Simulation summary

compound & symmetry & system & lab value & theory & theoretical energy gap [eV] \\
\hline
CdMg3S3Te & P3m1 & - & - & DFT (LDA) & 0.8 \\
MgSnPbBr6 & P312 & at 2 GPa & - & HSE06@PBE & 2.5 \\
HfSe2 & - & sheet & - & HSEsol & 1.1 \\
Mg2CdHgTe4 & Cm & -1.5% biaxial strain in the (001) plane & - & HSE06@PBE & 1.8 \\
BaCaF4 & P4/mmm & (001) in-plane biaxial strain of +3% & - & HSE06@PBE & 8.3 \\
YSc2Al2N5 & R3m & - & - & DFT (LDA) & 0.2 \\
GaAl3N4 & P-43m & (001) in-plane biaxial strain of +1.6% & Al0.75Ga0.25N (alloy, wurtzite, P63mc): band gap = 5.25 eV (film, 300 K, deep-UV photoluminescence) & GW (G₀W₀@PBE) & 4.5 \\
Ga3AlO6 & Cm & +3% uniaxial strain along [001] & Al0.5Ga1.5O3 (alloy, monoclinic beta, C2/m): band gap = 5.15 eV (film, XPS energy loss onset) & PBE0@PBE & 5.1 \\
SnGeO4 & P321 & at 0.5 GPa & - & r2SCAN+rVV10 & 2.8 \\
SnCoO2 & Pmmm & - & - & LDA (VWN) & 0.0 \\
Na4H3F & P4/mmm & +0.75% [110]/[001] shear strain & - & BLYP+D3(BJ) & 4.5 \\
La2CH2 & I-4m2 & at a pressure of 2 GPa & - & DFT-PBEsol & 0.0 \\